crystal	symmetry	case	theory	remark	result	lab value
HfZrI$_4$Cl$_2$	C2	+1% biaxial strain in the (001) plane	optB88-vdW	-	volume 33.8 Å³ per atom	-
Al$_6$N$_3$As$_2$P	Cm	-	r2SCAN meta-GGA	-	density 3.487 g/cm³; mean distance to the nearest neighbour 2.030 Å; lattice constant a 11.69 Å; lattice constant b 3.503 Å; lattice constant c 9.841 Å; β of the conventional cell 114.6 °	-
Ru$_3$Pd$_3$Al$_5$Sn	Cmm2	on the lattice of Ru3Pd3Al5Ga	AM05	-	calculated band gap 0.00 eV	-
La$_4$Al$_3$	R$\bar{3}$	-	r2SCAN meta-GGA	-	calculated band gap 0.00 eV	-
GeTe2	P21/c	-	DFT-LDA	-	density of states within about 0.4 eV of the Fermi level 0.292 states/eV per atom	-
Ni3N	P6322	+1% biaxial strain in the (10-10) plane	HISS	-	volume 9.6 Å³ per atom	-
Pd$_3$Co$_4$Ni	Pm	-	PBEsol+DMFT	-	calculated band gap 0.00 eV	-
Cd$_2$InSbO$_6$	R3	-	HSE06 hybrid DFT	-	mean electron effective mass 0.21 electron masses	-
AgSbTe$_2$ (silver antimony ditelluride)	Cmmm	-	DFT (PBEsol)	-	volume 26.7 Å³ per atom	AgSbTe2 (P4/mmm): volume = 27.91 Å³/atom (293 K, diffraction)
TiNbAlC	P-3m1	-	rSCAN	-	density of states within about 0.2 eV of the Fermi level 0.291 states/eV per atom	-
CoNi$_{12}$Li$_3$	P4/mmm	-	r2SCAN meta-GGA	-	net magnetic moment 0.57 μB per atom	-
Fe$_5$Pt$_4$Ni	P4/mmm	+1.5% uniaxial strain along [001]	DFT (PBEsol)	-	lattice constant a 2.647 Å; lattice constant c 18.58 Å; density 14.27 g/cm³; mean distance to the nearest neighbour 2.604 Å; shortest distance from Fe to its first shell of neighbours 2.505 Å; longest distance from Fe to its first shell of neighbours 2.673 Å	-
Ga$_2$AlB$_2$As$_5$	Cm	-1% biaxial strain in the (010) plane	DFT-LDA	-	calculated band gap 0.58 eV	-
Ga$_2$InPAs$_2$	P3m1	-1.5% biaxial strain in the (0001) plane	N12-SX	-	calculated smallest direct gap 1.165 eV	-
Nb2MoO6	P-31m	-	WC	doubtful: it includes the strain energy of another functional's geometry	formation energy -2.37 eV per atom	-
C6FI2N3O6	C2	at 2 GPa	HISS	doubtful	mean electron effective mass 4.53 electron masses	-